Relaxed structures from a DFT study of H on Se's site in Bi2Se3 (R-3m)

They can include metastable forms and reference structures, such as a clean host or a free molecule. Learned potentials proposed many of the starting structures, and made any amorphous part.

A periodic cell (Bi20HSe29, charge +1), relaxed in r2SCAN+rVV10:
50
Lattice="-10.3616 3.5894 0 -4.1447 -4.7858 -9.76 -6.217 -5.9823 9.76" pbc="T T T"
Bi -8.286 -2.363 -7.871
Bi -12.437 -2.396 -7.762
Se -10.453 -3.517 -6.29
Se -14.503 -3.609 -6.207
Se -6.248 -3.564 -6.227
Se -12.419 0.018 -6.211
Se -12.441 -4.774 -3.458
Se -8.312 -4.767 -3.473
Se -14.524 -1.224 -3.457
Se -6.207 -1.2 -3.45
Se -16.628 -4.85 -3.442
Se -10.357 -1.116 -3.413
Bi -18.76 -6.037 -1.932
Bi -14.505 -6.02 -1.928
Bi -6.249 -6.016 -1.939
Bi -10.37 -5.949 -1.919
Bi -12.443 -2.368 -1.889
Bi -8.287 -2.363 -1.896
Bi -4.142 -2.401 -1.905
Bi -10.354 1.287 -1.93
Se -16.599 -7.178 0.026
Se -12.428 -7.212 0.014
Se -8.305 -7.199 0.017
Se -14.502 -3.583 0.027
Se -10.353 -3.598 0.013
Se -6.204 -3.588 0.035
Se -12.423 0.01 0.041
Se -4.114 -0.014 0.01
Se -8.27 0.005 0.05
Bi -16.586 -4.786 1.941
Bi -12.452 -4.802 1.91
Bi -8.25 -4.8 1.914
Bi -14.463 -1.235 1.936
Bi -6.239 -1.198 1.883
Bi -10.357 -8.362 2.009
Bi -10.349 -1.21 1.951
Bi -2.081 -1.205 2.023
Se -10.357 -6.067 3.486
Se -14.498 -5.981 3.479
Se -6.196 -5.969 3.493
Se -12.406 -2.429 3.504
Se -8.261 -2.406 3.486
Se -4.066 -2.334 3.495
Se -6.204 -3.587 6.241
Se -8.272 -7.201 6.267
Se -14.502 -3.61 6.268
Se -10.302 -3.642 6.32
Bi -8.139 -4.852 7.846
Bi -12.387 -4.784 7.863
H -6.258 -5.853 8.715

A periodic cell (Bi20HSe29, charge -1), relaxed in r2SCAN+rVV10:
50
Lattice="-10.3616 3.5894 0 -4.1447 -4.7858 -9.76 -6.217 -5.9823 9.76" pbc="T T T"
H -4.17 -4.742 -8.373
Bi -8.342 -2.379 -7.894
Bi -12.569 -2.317 -7.821
Se -10.432 -3.539 -6.352
Se -14.517 -3.623 -6.229
Se -6.276 -3.551 -6.226
Se -12.389 0.006 -6.218
Se -12.429 -4.796 -3.472
Se -8.302 -4.806 -3.471
Se -14.513 -1.213 -3.473
Se -6.216 -1.183 -3.481
Se -16.594 -4.841 -3.432
Se -10.367 -1.177 -3.428
Bi -18.903 -6.137 -1.955
Bi -6.243 -6.051 -1.937
Bi -14.525 -6.017 -1.943
Bi -10.377 -5.984 -1.931
Bi -12.399 -2.357 -1.945
Bi -4.153 -2.405 -1.923
Bi -8.317 -2.347 -1.942
Bi -10.353 1.526 -1.934
Se -16.632 -7.164 -0.004
Se -12.399 -7.244 -0.002
Se -8.306 -7.241 -0.014
Se -14.505 -3.589 0.028
Se -10.357 -3.609 -0.021
Se -6.185 -3.579 -0.017
Se -12.41 0.043 -0.009
Se -8.331 0.039 -0.007
Se -4.117 0.014 -0.037
Bi -16.557 -4.769 1.891
Bi -12.421 -4.833 1.896
Bi -8.275 -4.828 1.89
Bi -14.454 -1.159 1.891
Bi -10.346 -1.214 1.899
Bi -6.212 -1.166 1.864
Bi -10.365 -8.519 1.986
Bi -1.955 -1.116 1.967
Se -10.335 -6.018 3.442
Se -6.192 -5.954 3.444
Se -8.271 -2.407 3.434
Se -4.104 -2.313 3.433
Se -14.5 -5.983 3.457
Se -12.412 -2.413 3.457
Se -8.308 -7.181 6.184
Se -14.504 -3.606 6.176
Se -6.219 -3.59 6.17
Se -10.336 -3.625 6.336
Bi -8.031 -4.933 7.817
Bi -12.39 -4.768 7.839

A periodic cell (Bi20HSe29, atomic moments summing to 0.6 μB), relaxed in r2SCAN+rVV10:
50
Lattice="-10.3616 3.5894 0 -4.1447 -4.7858 -9.76 -6.217 -5.9823 9.76" pbc="T T T"
H -4.165 -4.732 -8.463
Bi -8.336 -2.384 -7.876
Bi -12.573 -2.316 -7.83
Se -10.447 -3.534 -6.342
Se -14.517 -3.612 -6.232
Se -6.259 -3.562 -6.23
Se -12.402 0.005 -6.229
Se -12.441 -4.783 -3.463
Se -8.312 -4.785 -3.481
Se -14.525 -1.22 -3.473
Se -6.217 -1.194 -3.475
Se -16.641 -4.863 -3.429
Se -10.366 -1.117 -3.428
Bi -18.767 -6.057 -1.994
Bi -10.353 1.346 -1.989
Bi -14.489 -6.005 -1.886
Bi -10.37 -5.977 -1.934
Bi -6.259 -6 -1.92
Bi -12.443 -2.366 -1.915
Bi -8.287 -2.367 -1.916
Bi -4.14 -2.401 -1.932
Se -16.612 -7.163 -0.004
Se -12.423 -7.223 -0.016
Se -8.304 -7.224 -0.019
Se -14.508 -3.589 -0.002
Se -10.36 -3.599 -0.015
Se -6.2 -3.588 -0.03
Se -12.411 0.031 -0.014
Se -8.307 0.028 -0.019
Se -4.123 0.008 -0.034
Bi -16.565 -4.769 1.907
Bi -12.416 -4.826 1.909
Bi -8.285 -4.826 1.906
Bi -14.457 -1.161 1.916
Bi -10.349 -1.219 1.911
Bi -6.213 -1.17 1.892
Bi -1.952 -1.118 1.948
Bi -10.363 -8.531 1.968
Se -10.348 -6.032 3.441
Se -8.276 -2.404 3.449
Se -4.088 -2.318 3.436
Se -14.502 -5.982 3.458
Se -6.188 -5.952 3.457
Se -12.408 -2.407 3.471
Se -8.308 -7.195 6.183
Se -14.476 -3.615 6.19
Se -6.216 -3.575 6.182
Se -10.276 -3.651 6.338
Bi -8.161 -4.861 7.77
Bi -12.416 -4.8 7.865

A periodic cell (Bi20HSe29, charge +1), relaxed in r2SCAN+rVV10:
50
Lattice="-10.3616 3.5894 0 -4.1447 -4.7858 -9.76 -6.217 -5.9823 9.76" pbc="T T T"
Bi -12.434 -2.389 -7.881
Bi -8.286 -2.401 -7.852
Se -10.354 -3.571 -6.297
Se -6.164 -3.582 -6.291
Se -14.5 -3.542 -6.287
Se -12.458 -0.004 -6.298
Se -12.422 -4.783 -3.504
Se -8.267 -4.79 -3.507
Se -16.569 -4.735 -3.501
Se -10.369 -1.216 -3.499
Se -6.206 -1.223 -3.511
H -4.576 -4.422 -2.593
Bi -18.643 -5.974 -1.997
Bi -14.516 -5.977 -1.969
Bi -10.366 -6.036 -2.006
Bi -8.279 -2.367 -1.988
Bi -10.38 1.206 -1.968
Bi -6.233 -5.915 -1.888
Bi -12.337 -2.459 -1.861
Bi -4.216 -2.473 -1.881
Se -12.425 -7.183 -0.055
Se -8.228 -7.115 -0.077
Se -10.473 -3.534 -0.127
Se -16.56 -7.175 -0.02
Se -14.516 -3.585 -0.012
Se -6.259 -3.584 0.011
Se -12.456 -0.012 -0.013
Se -8.295 -0.002 -0.026
Se -4.148 -0.001 -0.044
Bi -10.366 -8.393 1.887
Bi -16.579 -4.808 1.901
Bi -12.464 -4.8 1.925
Bi -14.491 -1.182 1.928
Bi -10.362 -1.158 1.94
Bi -6.22 -1.169 1.919
Bi -2.059 -1.19 1.889
Bi -8.269 -4.802 1.992
Se -14.52 -5.97 3.476
Se -10.375 -5.987 3.46
Se -6.246 -5.971 3.485
Se -12.434 -2.383 3.474
Se -8.29 -2.364 3.478
Se -4.125 -2.359 3.456
Se -14.526 -3.596 6.233
Se -10.378 -3.599 6.236
Se -6.224 -3.625 6.211
Se -8.348 -7.257 6.264
Bi -12.444 -4.781 7.788
Bi -8.319 -4.817 7.779
Se -6.202 -5.965 9.714

A periodic cell (Bi20HSe29, charge -1), relaxed in r2SCAN+rVV10:
50
Lattice="-10.3616 3.5894 0 -4.1447 -4.7858 -9.76 -6.217 -5.9823 9.76" pbc="T T T"
Bi -12.451 -2.367 -7.845
Bi -8.261 -2.433 -7.835
Se -10.386 -3.592 -6.288
Se -6.192 -3.607 -6.297
Se -14.517 -3.548 -6.318
Se -12.421 0.008 -6.276
Se -10.363 -1.174 -3.552
Se -12.408 -4.872 -3.496
Se -16.556 -4.665 -3.462
Se -8.336 -4.74 -3.451
Se -6.301 -1.192 -3.474
H -13.67 -1.848 -3.29
Bi -12.407 -2.447 -2.072
Bi -6.122 -5.615 -2.02
Bi -4.405 -2.609 -1.997
Bi -10.364 -6.013 -1.87
Bi -18.613 -5.901 -1.949
Bi -14.554 -5.928 -1.935
Bi -8.382 -2.325 -1.918
Bi -10.458 1.238 -1.949
Se -16.565 -7.159 0
Se -12.451 -7.195 -0.003
Se -8.266 -7.148 0.024
Se -14.518 -3.553 -0.024
Se -6.27 -3.576 0.03
Se -12.467 -0.012 -0.038
Se -8.316 0.027 -0.001
Se -4.16 0.027 -0.015
Se -10.271 -3.633 0.099
Bi -10.314 -8.365 1.875
Bi -16.543 -4.764 1.915
Bi -12.457 -4.781 1.891
Bi -14.503 -1.202 1.947
Bi -10.395 -1.187 1.889
Bi -6.239 -1.166 1.93
Bi -2.079 -1.193 1.859
Bi -8.332 -4.791 1.985
Se -10.393 -6.003 3.486
Se -6.157 -5.989 3.509
Se -14.488 -5.947 3.468
Se -12.432 -2.375 3.472
Se -8.307 -2.341 3.48
Se -4.145 -2.349 3.455
Se -8.401 -7.246 6.291
Se -14.528 -3.556 6.303
Se -10.402 -3.587 6.282
Se -6.229 -3.579 6.302
Bi -8.359 -4.826 7.822
Bi -12.475 -4.747 7.844
Se -6.213 -5.963 9.727

A periodic cell (Bi20HSe29, charge +1), relaxed in r2SCAN+rVV10:
50
Lattice="-10.3616 3.5894 0 -4.1447 -4.7858 -9.76 -6.217 -5.9823 9.76" pbc="T T T"
Bi -12.415 -2.368 -7.887
Bi -8.255 -2.366 -7.828
Se -10.334 -3.562 -6.31
Se -6.177 -3.579 -6.287
Se -14.48 -3.524 -6.282
Se -12.438 0.011 -6.295
Se -12.389 -4.768 -3.502
Se -8.234 -4.764 -3.512
Se -16.529 -4.716 -3.518
Se -10.353 -1.196 -3.497
Se -6.18 -1.184 -3.517
H -4.63 -4.705 -2.623
Bi -14.491 -5.954 -1.983
Bi -10.321 -6.007 -1.995
Bi -18.603 -5.93 -1.991
Bi -8.252 -2.347 -1.997
Bi -10.355 1.226 -1.957
Bi -6.158 -5.875 -1.899
Bi -12.327 -2.439 -1.865
Bi -4.165 -2.364 -1.87
Se -12.408 -7.176 -0.055
Se -10.451 -3.508 -0.123
Se -4.127 -0.068 -0.12
Se -10.335 -10.734 -0.042
Se -16.546 -7.16 -0.028
Se -8.278 -7.147 -0.006
Se -14.498 -3.572 -0.023
Se -6.231 -3.573 -0.004
Se -12.433 0.009 -0.016
Se -8.279 0.018 -0.028
Bi -10.34 -8.366 1.874
Bi -16.587 -4.793 1.884
Bi -12.436 -4.783 1.923
Bi -14.478 -1.172 1.918
Bi -6.21 -1.169 1.922
Bi -2.035 -1.179 1.903
Bi -10.341 -1.136 1.936
Bi -8.255 -4.797 1.969
Se -14.501 -5.978 3.471
Se -10.36 -5.958 3.459
Se -6.231 -5.959 3.474
Se -12.42 -2.378 3.466
Se -8.273 -2.353 3.472
Se -4.117 -2.358 3.454
Se -14.517 -3.563 6.23
Se -10.357 -3.577 6.227
Se -6.188 -3.587 6.207
Se -8.319 -7.207 6.268
Bi -8.274 -4.76 7.772
Bi -12.439 -4.743 7.765

A periodic cell (Bi20HSe29, charge +1), relaxed in r2SCAN+rVV10:
50
Lattice="-10.3616 3.5894 0 -4.1447 -4.7858 -9.76 -6.217 -5.9823 9.76" pbc="T T T"
Bi -12.43 -2.393 -7.872
Bi -8.3 -2.399 -7.854
Se -10.357 -3.577 -6.293
Se -6.156 -3.577 -6.261
Se -14.499 -3.546 -6.281
Se -12.459 -0.009 -6.283
Se -16.599 -4.782 -3.496
Se -12.452 -4.763 -3.514
Se -8.293 -4.817 -3.509
Se -10.362 -1.213 -3.501
Se -6.19 -1.245 -3.525
H -4.075 -4.275 -2.698
Bi -18.67 -6.025 -2.002
Bi -10.414 -6.012 -2.016
Bi -8.255 -2.391 -1.984
Bi -10.352 1.201 -1.963
Bi -14.516 -5.987 -1.95
Bi -6.315 -6.027 -1.873
Bi -4.129 -2.466 -1.901
Bi -12.357 -2.409 -1.878
Se -8.202 -7.107 -0.13
Se -10.479 -3.531 -0.131
Se -16.557 -7.176 -0.01
Se -12.428 -7.169 -0.035
Se -14.526 -3.588 0
Se -6.233 -3.595 -0.02
Se -12.435 0 -0.006
Se -8.285 -0.009 -0.033
Se -4.142 0.075 0.026
Bi -10.382 -8.402 1.934
Bi -16.558 -4.81 1.921
Bi -12.463 -4.795 1.923
Bi -14.489 -1.179 1.918
Bi -10.353 -1.165 1.943
Bi -6.204 -1.174 1.902
Bi -2.059 -1.185 1.905
Bi -8.255 -4.775 1.968
Se -10.358 -5.974 3.454
Se -6.243 -5.952 3.473
Se -14.518 -5.939 3.49
Se -12.428 -2.369 3.471
Se -8.282 -2.37 3.474
Se -4.124 -2.359 3.46
Se -14.508 -3.621 6.226
Se -10.369 -3.599 6.242
Se -6.239 -3.631 6.22
Se -8.309 -7.235 6.254
Bi -12.419 -4.819 7.791
Bi -8.317 -4.814 7.793
Se -6.205 -5.969 9.725

A periodic cell (Bi20HSe29, charge -1), relaxed in r2SCAN+rVV10:
50
Lattice="-10.3616 3.5894 0 -4.1447 -4.7858 -9.76 -6.217 -5.9823 9.76" pbc="T T T"
Bi -12.462 -2.373 -7.833
Bi -8.267 -2.432 -7.829
Se -14.528 -3.572 -6.328
Se -10.392 -3.599 -6.284
Se -6.202 -3.598 -6.291
Se -12.444 0 -6.278
H -13.485 -1.92 -3.871
Se -10.331 -1.173 -3.579
Se -12.411 -4.9 -3.525
Se -16.557 -4.683 -3.452
Se -6.283 -1.229 -3.466
Se -8.312 -4.763 -3.443
Bi -12.535 -2.375 -2.36
Bi -18.624 -5.918 -1.955
Bi -6.114 -5.691 -1.971
Bi -4.354 -2.629 -1.971
Bi -14.557 -5.952 -1.915
Bi -10.363 -5.999 -1.871
Bi -8.38 -2.354 -1.909
Bi -10.45 1.232 -1.939
Se -16.576 -7.172 -0.011
Se -12.46 -7.202 -0.009
Se -8.284 -7.166 0.016
Se -14.549 -3.581 -0.005
Se -10.352 -3.606 0.024
Se -6.27 -3.573 0.014
Se -12.47 0.015 -0.02
Se -8.319 0.02 -0.008
Se -4.163 0.029 -0.008
Bi -2.089 -1.212 1.844
Bi -10.332 -8.382 1.89
Bi -16.55 -4.761 1.888
Bi -12.475 -4.785 1.876
Bi -8.367 -4.786 1.93
Bi -14.52 -1.205 1.933
Bi -10.411 -1.191 1.861
Bi -6.246 -1.168 1.928
Se -4.155 -2.361 3.448
Se -10.399 -5.989 3.464
Se -6.207 -5.972 3.471
Se -14.501 -5.937 3.465
Se -12.446 -2.38 3.453
Se -8.327 -2.356 3.452
Se -8.394 -7.252 6.296
Se -14.534 -3.571 6.298
Se -10.404 -3.595 6.282
Se -6.238 -3.585 6.3
Bi -12.474 -4.778 7.831
Bi -8.356 -4.826 7.816
Se -6.218 -5.974 9.727

A periodic cell (Bi20HSe29, charge -1), relaxed in r2SCAN+rVV10 with forces of up to 0.18 eV/Å left:
50
Lattice="-10.3616 3.5894 0 -4.1447 -4.7858 -9.76 -6.217 -5.9823 9.76" pbc="T T T"
Bi -8.286 -2.453 -7.897
Bi -12.427 -2.404 -7.854
Se -10.359 -3.601 -6.325
Se -6.224 -3.601 -6.334
Se -14.502 -3.546 -6.323
Se -12.434 0.008 -6.303
H -4.163 -3.309 -4.343
Se -6.359 -1.149 -3.545
Se -16.554 -4.753 -3.449
Se -12.464 -4.75 -3.444
Se -8.233 -4.788 -3.448
Se -10.459 -1.218 -3.431
Bi -4.166 -2.621 -2.626
Bi -14.503 -6.004 -1.956
Bi -18.652 -5.948 -1.932
Bi -10.341 -5.939 -1.924
Bi -6.006 -5.943 -1.92
Bi -8.356 -2.42 -1.914
Bi -12.703 -2.33 -1.943
Bi -10.375 1.172 -1.922
Se -10.352 -10.749 -0.013
Se -16.581 -7.168 -0.011
Se -12.429 -7.156 -0.005
Se -8.293 -7.16 0
Se -14.518 -3.593 -0.011
Se -10.371 -3.572 0.022
Se -6.241 -3.598 0.02
Se -12.407 -0.02 0.006
Se -8.295 0.013 -0.003
Se -4.134 0.007 -0.017
Bi -8.274 -4.728 1.849
Bi -10.329 -8.339 1.885
Bi -16.569 -4.781 1.947
Bi -14.511 -1.177 1.907
Bi -10.404 -1.198 1.888
Bi -6.215 -1.225 1.897
Bi -2.07 -1.192 1.88
Bi -12.421 -4.808 1.983
Se -14.515 -5.977 3.462
Se -10.368 -5.966 3.479
Se -6.192 -5.959 3.452
Se -12.44 -2.368 3.476
Se -8.253 -2.367 3.452
Se -4.135 -2.378 3.451
Se -8.208 -7.117 6.198
Se -14.5 -3.602 6.319
Se -10.368 -3.62 6.285
Se -6.23 -3.565 6.312
Bi -12.434 -4.801 7.866
Bi -8.305 -4.793 7.876

A periodic cell (Bi20HSe29, charge +1), relaxed in r2SCAN+rVV10:
50
Lattice="-10.3616 3.5894 0 -4.1447 -4.7858 -9.76 -6.217 -5.9823 9.76" pbc="T T T"
Bi -12.44 -2.395 -7.903
Bi -8.308 -2.363 -7.861
Se -14.503 -3.557 -6.307
Se -10.352 -3.58 -6.333
Se -6.168 -3.588 -6.303
Se -12.468 -0.004 -6.308
Se -16.606 -4.783 -3.526
Se -8.298 -4.807 -3.513
Se -12.496 -4.736 -3.546
Se -10.425 -1.2 -3.52
Se -6.223 -1.221 -3.503
H -14.124 -1.409 -2.653
Bi -18.688 -6.008 -2.022
Bi -14.527 -5.993 -2.001
Bi -10.429 -5.941 -2.017
Bi -8.329 -2.388 -1.981
Bi -10.38 1.189 -1.985
Bi -6.296 -6.042 -1.887
Bi -12.531 -2.343 -1.915
Bi -4.146 -2.329 -1.887
Se -4.155 -0.114 -0.154
Se -12.439 -7.191 -0.071
Se -8.203 -7.118 -0.142
Se -8.296 -0.004 -0.051
Se -16.568 -7.193 -0.041
Se -14.535 -3.605 -0.04
Se -10.349 -3.61 0.002
Se -6.23 -3.601 -0.03
Se -12.439 0.002 -0.034
Bi -10.387 -8.403 1.897
Bi -16.589 -4.797 1.917
Bi -12.41 -4.797 1.883
Bi -8.291 -4.77 1.901
Bi -14.514 -1.216 1.911
Bi -10.359 -1.203 1.901
Bi -6.233 -1.215 1.892
Bi -2.046 -1.22 1.898
Se -10.367 -5.987 3.437
Se -12.423 -2.409 3.445
Se -4.131 -2.385 3.434
Se -14.515 -6.021 3.45
Se -6.205 -5.999 3.462
Se -8.281 -2.379 3.458
Se -8.329 -7.2 6.239
Se -14.536 -3.612 6.191
Se -10.376 -3.603 6.203
Se -6.223 -3.58 6.197
Bi -8.287 -4.763 7.74
Bi -12.47 -4.772 7.75
Se -6.214 -5.967 9.701

A periodic cell (Bi38HSe56, charge +1), relaxed in r2SCAN+rVV10:
95
Lattice="-4.1447 9.5717 -9.76 -14.5063 3.5894 0 -4.1447 11.9646 9.76" pbc="T T T"
Bi -12.423 11.946 -7.852
Bi -16.58 11.955 -7.852
Bi -8.284 11.95 -7.841
Se -4.13 7.21 -6.27
Se -14.499 10.752 -6.293
Se -10.353 10.76 -6.283
Se -6.188 10.76 -6.273
Se -16.578 14.344 -6.289
Se -12.448 14.349 -6.29
Se -8.294 14.351 -6.265
Se -10.345 5.983 -3.499
Se -6.181 6.047 -3.473
Se -16.555 9.568 -3.479
Se -12.417 9.563 -3.511
Se -8.259 9.592 -3.472
Se -14.502 13.138 -3.477
Se -6.22 13.138 -3.469
Se -10.351 13.18 -3.518
Se -16.629 16.691 -3.469
Se -12.454 16.749 -3.49
Se -8.299 16.751 -3.492
H -4.647 9.854 -2.564
Bi -8.26 4.802 -1.961
Bi -14.485 8.319 -1.976
Bi -12.388 11.972 -1.969
Bi -12.418 4.773 -1.942
Bi -4.147 4.793 -1.937
Bi -10.357 8.376 -1.947
Bi -6.205 8.464 -1.859
Bi -8.314 11.985 -1.934
Bi -18.725 15.502 -1.855
Bi -14.524 15.551 -1.933
Bi -10.37 15.571 -1.925
Bi -6.226 15.558 -1.936
Bi -16.587 19.113 -1.948
Bi -12.445 19.142 -1.938
Bi -8.289 19.146 -1.939
Bi -16.46 11.89 -1.838
Se -14.593 10.814 -0.11
Se -10.336 3.601 -0.015
Se -6.201 3.587 0.001
Se -2.06 3.594 -0.003
Se -12.425 7.191 -0.02
Se -8.251 7.205 -0.028
Se -4.147 7.193 0.005
Se -10.381 10.769 0
Se -6.251 10.778 0.033
Se -16.606 14.339 0
Se -12.441 14.347 -0.003
Se -8.298 14.376 0.014
Se -18.666 17.89 -0.03
Se -14.517 17.936 -0.007
Se -10.363 17.943 -0.004
Se -20.721 21.525 -0.013
Se -16.581 21.515 -0.014
Se -12.43 21.54 -0.003
Bi -10.372 5.945 1.907
Bi -14.515 5.976 1.904
Bi -6.219 5.977 1.93
Bi -10.375 13.174 1.92
Bi -16.582 16.745 1.934
Bi -12.427 16.755 1.918
Bi -8.297 16.757 1.934
Bi -18.646 20.343 1.919
Bi -14.5 20.329 1.921
Bi -10.355 20.343 1.928
Bi -12.407 9.547 1.964
Bi -16.612 9.556 1.95
Bi -8.304 9.585 1.956
Bi -4.15 9.568 1.965
Bi -14.517 13.192 1.953
Bi -6.236 13.179 1.973
Se -14.513 8.374 3.476
Se -10.399 8.37 3.493
Se -6.245 8.37 3.5
Se -16.585 11.963 3.499
Se -12.451 11.962 3.479
Se -8.311 11.969 3.504
Se -18.657 15.561 3.502
Se -14.506 15.557 3.494
Se -10.366 15.564 3.487
Se -6.215 15.566 3.495
Se -16.579 19.137 3.476
Se -12.426 19.144 3.482
Se -18.644 17.915 6.246
Se -14.512 10.76 6.266
Se -10.373 10.76 6.267
Se -6.225 10.766 6.27
Se -16.575 14.35 6.265
Se -12.426 14.359 6.262
Se -8.293 14.362 6.268
Bi -14.497 13.15 7.815
Bi -10.362 13.159 7.821
Bi -6.225 13.157 7.823
Se -18.64 15.557 9.748

A periodic cell (Bi38HSe56, charge -1), relaxed in r2SCAN+rVV10 with forces of up to 0.17 eV/Å left:
95
Lattice="-4.1447 9.5717 -9.76 -14.5063 3.5894 0 -4.1447 11.9646 9.76" pbc="T T T"
Bi -16.562 11.973 -7.819
Bi -12.445 11.965 -7.807
Bi -8.281 11.954 -7.81
Se -4.152 7.176 -6.283
Se -6.191 10.743 -6.256
Se -14.507 10.774 -6.275
Se -10.355 10.761 -6.259
Se -12.42 14.345 -6.276
Se -16.591 14.355 -6.281
Se -8.277 14.351 -6.276
H -17.402 12.429 -4.258
Se -16.553 9.455 -3.558
Se -14.408 13.193 -3.553
Se -10.339 5.994 -3.477
Se -12.416 9.568 -3.452
Se -8.25 9.587 -3.462
Se -6.219 13.114 -3.468
Se -10.391 13.161 -3.479
Se -16.631 16.66 -3.459
Se -12.446 16.746 -3.472
Se -8.28 16.736 -3.472
Se -6.171 6.066 -3.45
Bi -16.761 12.058 -2.592
Bi -12.418 4.79 -1.921
Bi -8.237 4.841 -1.93
Bi -4.157 4.811 -1.906
Bi -14.491 8.381 -1.884
Bi -10.324 8.381 -1.911
Bi -6.056 8.595 -1.936
Bi -12.459 11.948 -1.876
Bi -8.33 11.987 -1.947
Bi -18.781 15.291 -1.942
Bi -6.207 15.526 -1.913
Bi -14.558 15.551 -1.917
Bi -10.374 15.561 -1.925
Bi -16.614 19.074 -1.936
Bi -12.444 19.144 -1.939
Bi -8.277 19.138 -1.924
Se -10.342 3.586 0
Se -6.196 3.577 0.001
Se -2.072 3.587 0.008
Se -12.421 7.172 0.001
Se -8.284 7.178 0.03
Se -4.156 7.182 0.024
Se -14.502 10.762 0.013
Se -10.354 10.766 0.02
Se -6.231 10.772 0.01
Se -16.596 14.368 0.021
Se -12.43 14.356 0.02
Se -8.297 14.354 0.014
Se -18.664 17.942 0.022
Se -14.507 17.939 -0.005
Se -10.359 17.942 0.002
Se -20.726 21.529 -0.009
Se -16.584 21.509 -0.002
Se -12.429 21.538 -0.001
Bi -14.486 5.976 1.939
Bi -10.302 5.999 1.925
Bi -6.177 6.002 1.879
Bi -16.591 9.572 1.908
Bi -12.491 9.599 1.888
Bi -4.137 9.554 1.938
Bi -14.537 13.161 1.898
Bi -10.383 13.163 1.947
Bi -16.597 16.699 1.876
Bi -12.45 16.745 1.944
Bi -8.303 16.749 1.922
Bi -18.631 20.289 1.896
Bi -14.526 20.331 1.949
Bi -10.365 20.338 1.927
Bi -8.325 9.55 1.996
Bi -6.234 13.169 1.969
Se -14.513 8.378 3.481
Se -10.352 8.369 3.5
Se -6.207 8.362 3.499
Se -16.582 11.959 3.489
Se -12.464 11.968 3.479
Se -8.306 11.966 3.52
Se -18.652 15.549 3.492
Se -14.518 15.547 3.478
Se -6.222 15.536 3.488
Se -10.369 15.563 3.498
Se -16.575 19.149 3.486
Se -12.436 19.144 3.493
Se -10.381 10.747 6.281
Se -14.513 10.752 6.282
Se -6.215 10.769 6.279
Se -16.566 14.356 6.282
Se -12.423 14.375 6.289
Se -8.3 14.365 6.293
Se -18.637 17.955 6.295
Bi -14.49 13.163 7.842
Bi -10.362 13.151 7.83
Bi -6.216 13.162 7.839
Se -18.648 15.554 9.752

A periodic cell (Bi38HSe56, charge +1), relaxed in r2SCAN+rVV10:
95
Lattice="-4.1447 9.5717 -9.76 -14.5063 3.5894 0 -4.1447 11.9646 9.76" pbc="T T T"
Bi -8.295 11.947 -7.853
Bi -16.605 11.97 -7.851
Bi -12.425 11.953 -7.869
Se -4.142 7.202 -6.304
Se -14.498 10.727 -6.322
Se -10.361 10.76 -6.312
Se -6.206 10.757 -6.301
Se -16.6 14.324 -6.261
Se -12.452 14.338 -6.306
Se -8.294 14.352 -6.291
Se -10.339 5.997 -3.472
Se -16.558 9.571 -3.461
Se -12.403 9.567 -3.483
Se -8.253 9.605 -3.45
Se -10.346 13.184 -3.49
Se -12.444 16.763 -3.472
Se -8.301 16.773 -3.478
Se -6.171 6.05 -3.445
Se -14.486 13.147 -3.45
Se -6.211 13.17 -3.447
Se -16.615 16.739 -3.439
H -4.692 9.62 -2.614
Bi -14.473 8.335 -1.967
Bi -12.375 11.974 -1.957
Bi -12.4 4.787 -1.924
Bi -8.244 4.823 -1.948
Bi -4.131 4.803 -1.927
Bi -10.334 8.391 -1.935
Bi -8.289 11.991 -1.927
Bi -18.689 15.595 -1.852
Bi -14.499 15.567 -1.925
Bi -10.355 15.582 -1.918
Bi -6.227 15.592 -1.94
Bi -16.557 19.16 -1.949
Bi -12.424 19.157 -1.927
Bi -8.278 19.166 -1.928
Bi -6.182 8.478 -1.841
Bi -16.46 11.907 -1.849
Se -14.606 10.827 -0.119
Se -18.66 17.824 -0.097
Se -14.492 3.598 -0.003
Se -10.349 3.595 -0.01
Se -6.205 3.593 0.001
Se -2.053 3.599 0.006
Se -12.438 7.193 -0.018
Se -8.323 7.17 0.041
Se -4.14 7.197 0.006
Se -10.37 10.774 -0.001
Se -6.238 10.791 0.027
Se -16.599 14.347 -0.004
Se -12.439 14.353 -0.009
Se -8.295 14.377 0.009
Se -14.515 17.941 -0.012
Se -10.364 17.947 -0.005
Se -20.724 21.533 -0.015
Se -16.58 21.526 -0.015
Se -12.434 21.546 -0.004
Bi -10.369 5.944 1.879
Bi -14.516 5.962 1.919
Bi -6.237 5.974 1.93
Bi -16.615 9.552 1.943
Bi -8.305 9.579 1.938
Bi -4.163 9.566 1.95
Bi -14.528 13.182 1.938
Bi -10.386 13.169 1.904
Bi -16.583 16.733 1.93
Bi -12.433 16.756 1.902
Bi -8.311 16.751 1.916
Bi -14.511 20.327 1.907
Bi -10.371 20.339 1.914
Bi -18.661 20.355 1.915
Bi -12.413 9.54 1.961
Bi -6.25 13.166 1.967
Se -16.585 19.139 3.447
Se -14.514 8.374 3.459
Se -10.402 8.373 3.468
Se -6.241 8.372 3.479
Se -16.586 11.966 3.471
Se -12.451 11.963 3.452
Se -8.312 11.973 3.479
Se -18.657 15.557 3.478
Se -14.506 15.551 3.466
Se -10.37 15.557 3.457
Se -6.22 15.563 3.465
Se -12.433 19.143 3.457
Se -14.508 10.781 6.283
Se -10.357 10.779 6.28
Se -6.221 10.779 6.292
Se -16.575 14.363 6.287
Se -12.421 14.379 6.29
Se -8.283 14.371 6.292
Se -18.64 17.923 6.277
Bi -14.488 13.175 7.824
Bi -10.346 13.182 7.831
Bi -6.213 13.171 7.841
